Calculated properties

We ran DFT (PBE) on BaPdTe in P63mc and found that its volume is 32 Å³/atom. We ran DFT (r2SCAN) on LiCaBO3 in P-62m and found that its volume is 12 Å³/atom. In the lab, LiCaBO3 (Pbca) shows a volume of 10.30 Å³/atom (diffraction). When UB in Cmcm is calculated with DFT (PBE), the formation energy per atom is -0.2 eV atom⁻¹. We ran DFT (PBE) on La2CuZn5 in Amm2 and found that its bulk modulus B is 63 GPa.